Simulation summary

Q: What does WC give for NiTaSi₄ in F222?
A: The density of states within about 0.2 eV of the Fermi level is 0.666 states/eV per atom.

Experimentally, RuSrO3 (Pnma) has an ordered moment of 1.4 μB (for Ru, neutron powder diffraction).
Q: What does AM05 give for RuSrO₃ in Imma?
A: The density of states within about 0.2 eV of the Fermi level is 0.521 states/eV per atom, the spin polarisation near the Fermi level is -28.06 % and the largest spin moment on one atom is 1.271 μB.

Task: estimate the LAK result for Ge₂SbScO₅ in P3m1.
Answer: density of states within about 0.2 eV of the Fermi level 0.187 states/eV per atom

As measured, AlRh (Pm-3m) has a melting point of 2333 K (phase-diagram study by thermal analysis).
Task: estimate the DFT (r2SCAN) result for CsCl-type AlRh.
Answer: density of states within about 0.2 eV of the Fermi level 0.242 states/eV per atom, mean Fermi velocity 6.126 10⁵ m/s and melting point 2678 K